Computed values

1. ordered PbZr$_{0.5}$Ti$_{0.5}$O$_{3}$ in #25, under biaxial strain of -1% in the (001) plane: DFT-r2SCAN average volume per atom 13.8 A^3/atom
2. SrZn2P2 in P-3m1, +3% shear strain between [11-20] and [0001]: HSE06@PBE calculated direct band gap 1.747 eV [lab value: unstrained SrZn2P2 (P-3m1): smallest direct gap 1.89 eV (powder, diffuse reflectance)]
3. spinel Cr$_{2}$FeS$_{4}$ in #227, at 8 GPa: PET-OMat-S (machine-learned potential) average volume per atom 15.7 A^3/atom [lab value: Cr2FeS4 (Fd-3m) at ambient pressure: volume 17.85 Å³/atom (diffraction)]
4. purple plague (Al$_{2}$Au) in #225: CHGNet 0.3.0 (machine-learned potential) average volume per atom 18.5 A^3/atom [lab value: volume 18.00 Å³/atom (diffraction)]